First-principles data

LiNaO6Ta2 (Pmm2, orthorhombic)
functional: MACE-MPA-0 (machine-learned potential)
bulk modulus B0: 145 GPa

AlCoNbRu (P4mm, tetragonal), ε_[001] = +2%, uniaxial
functional: DFT (r2SCAN)
cell volume per atom: 14 Å^3/atom

HfTiO4 (Pmmn), at 4 GPa
functional: optB88-vdW
cell volume per atom: 10 Å^3/atom

schuetteite (Hg3O6S) (P3121, trigonal), -1.2% equibiaxial strain in (0001)
functional: r2SCAN+D3(BJ)
strain component in the direction normal to (0001): 1.414 %

CuP2 (P21/c, monoclinic), uniaxial strain ∥ [010]: +2.4%, transverse dimensions constant
functional: DFT (PBEsol)
remark: without LO-TO splitting
maximum zone-center phonon frequency (no LO-TO splitting): 476 1/cm
measured: CuP2 (monoclinic, P21/c): highest zone-centre phonon 496 cm⁻¹ (film, 300 K, Raman)

α-cristobalite O2Si (P41212, tetragonal)
functional: non-SCC DFTB (tight binding)
cell volume per atom: 14 Å^3/atom
measured: volume 14.35 Å³/atom (diffraction)

Pb3Si3Sn2 (R3m, rhombohedral), -2% equibiaxial strain in (0001)
functional: DFT (PBE)
remark: doubtful: the k-mesh, or the interpolation on it, may be too coarse
N(E) within ~0.2 eV of EF: 0.141 states/eV per atom

Li2Se4SnZn (I-4, tetragonal), +2% equibiaxial strain in (001)
functional: DFT (PBE)
cell parameter a: 6.104 Å
cell length c: 11.12 Å
calculated density: 4.117 g/cm³
nearest-neighbor distance averaged over all atoms: 2.528 Å
minimum first-shell distance around Sn: 2.576 Å
distance from Sn to its farthest first-shell neighbor: 2.576 Å
measured: unstrained Li2Se4SnZn (monoclinic, Pc): density 4.362 g/cm³ (calculated from X-ray cell)

AlLuN5Sc3 (R3m, rhombohedral)
functional: MACE-MPA-0 (machine-learned potential)
min. optical phonon freq. at Γ (imag. as negative): 105.8 1/cm

c-BP
functional: PBE+D3
reciprocal of the direction-averaged inverse hole effective mass: 0.285 m_0

Sc3InN4 (C2/m)
functional: PET-OMAD-S+D3(BJ) (machine-learned potential)
formation energy per atom: -1.6 eV/atom

2H-GeSi
functional: WC
calculated E_gap: 0.4 eV
measured: Si0.5Ge0.5 (alloy, amorphous): optical gap 1.43 eV (film, hydrogenated a-Si,Ge:H, about 50 at.% Ge, magnetron sputtered, Tauc plot)

C5Nb2WZr2 (R-3m, rhombohedral)
functional: PET-OMat-S (machine-learned potential)
bulk modulus B0: 263 GPa

Se4SnTi, nanosheet
functional: HSEsol
remark: doubtful: this k-mesh is coarse for a metal
work function φ: 5.8 eV

LiMg2Pt (Fm-3m, cubic), +1% equibiaxial strain in (111)
functional: DFT-LDA
N(E) within ~0.2 eV of EF: 0.353 states/eV per atom
average electron speed at the Fermi level: 8.346 10⁵ m/s
strain energy: 1.619 meV per atom
average in-plane stress (tensile positive): 1.834 GPa

NTi2 (R-3m, rhombohedral)
functional: DFT (PBEsol)
N(E) within ~0.2 eV of EF: 0.785 states/eV per atom
average electron speed at the Fermi level: 3.100 10⁵ m/s

zinc-blende GaN, +0.75% equibiaxial strain in (001)
functional: Tersoff (force field)
strain energy: 1.019 meV per atom
average in-plane stress (tensile positive): 1.906 GPa

monoclinic HNaO
functional: PW91
calculated E_gap: 2.9 eV

MoO6W, nanosheet, in-plane uniaxial ε = -1%, ⊥ shortest lattice translation
functional: DFT (PBEsol)
remark: doubtful
valence band maximum below the vacuum level: 8.5 eV

Al3N8Ta3 (Pm, monoclinic)
functional: SevenNet-l3i5 (machine-learned potential)
bulk modulus B0: 107 GPa

C2GeSi2Sn (Imm2, orthorhombic), external pressure of 9 GPa
functional: DFT (PBEsol)
N(E) within ~0.2 eV of EF: 0.224 states/eV per atom

CaB2SnO6 (R-3), at 12 GPa
functional: rSCAN
electron effective mass m*: 0.73 m_0

hexagonal O3Y2 (P-3m1, trigonal), +2% equibiaxial strain in (10-10)
functional: GW (G₀W₀@PBE)
calculated min. direct gap: 5.908 eV
measured: unstrained O3Y2 (Ia-3): band gap 5.5 eV

GeO4Si (P321, trigonal), external pressure of 3 GPa
functional: DFT (PBEsol)
calculated E_gap: 4.0 eV